{"compound": "Mg12Zn7Al2", "space_group": "#65", "method": "r2SCAN", "volume per atom [A^3/atom]": 19}
{"compound": "Mo2Pd", "space_group": "P21/m", "method": "r2SCAN", "volume per atom [A^3/atom]": 15}
{"compound": "CsRaBiTeO6", "space_group": "#131", "method": "an optimally tuned hybrid (PBE-based)", "short-range HFX fraction α_SR (tuned) [%]": 22.8, "Wannier function spread (tuning orbital) [Å²]": 1.02}
{"compound": "MnCo5N2", "space_group": "Cmmm", "method": "r2SCAN", "largest site-resolved magnetic moment [Bohr magnetons]": 3.76, "spontaneous magnetization [T]": 0.00, "magnitude of the spin polarisation of the Fermi-level density of states [%]": 0.00, "energy change from FM to the most stable non-FM ordering [meV per magnetic atom]": -22.2}
{"compound": "molybdenum trioxide", "space_group": "#19", "method": "HSE06", "calculated bandgap energy [eV]": 3.2, "experiment": "MoO3 (Pnma): band gap = 2.9 eV"}
{"compound": "PtW7O24", "space_group": "#2", "method": "r2SCAN+U", "volume per atom [A^3/atom]": 13}
{"compound": "W2Fe3Si", "space_group": "P63/mmc", "method": "r2SCAN", "heat of formation [eV atom⁻¹]": -0.2}
{"compound": "CoTi3V4S14", "space_group": "#143", "method": "HSE06", "calculated direct gap E_g^dir [eV]": 0.76}
{"compound": "RbAgMgSnO4", "space_group": "#14", "system": "Pd_Ag", "method": "the study of a defect (r2SCAN, against HSE06's band edges)", "ΔH_f of the defect at E_F = E_VBM + E_g/2 in its most favorable growth limit [eV]": 1.82}
{"compound": "GaAlF6", "space_group": "R-3", "method": "r2SCAN", "modulus of rigidity [GPa]": 59, "Young's modulus [GPa]": 124}
{"compound": "germanium monosulfide", "space_group": "#26", "method": "r2SCAN", "electronic contribution to the dielectric constant from r2SCAN": 11.59, "experiment": "GeS (Pnma): electronic permittivity = 14.8 (along c)"}
{"compound": "indium bismuthide", "space_group": "#63", "method": "HSE06", "calculated bandgap energy [eV]": 0.0}
{"compound": "(010) Hf3Co2CuInSb2 surface", "space_group": "#44", "system": "spin-unpolarized", "method": "r2SCAN", "valence band maximum below the vacuum level [eV]": 4.1}
{"compound": "Sc5Ir2O12", "space_group": "#12", "method": "PBE0", "volume per atom [A^3/atom]": 11}
{"compound": "Nb2SiTe4", "space_group": "#14", "method": "r2SCAN", "volume per atom [A^3/atom]": 27}
{"compound": "ZnIn2F6", "space_group": "#62", "method": "HSEsol", "volume per atom [A^3/atom]": 17}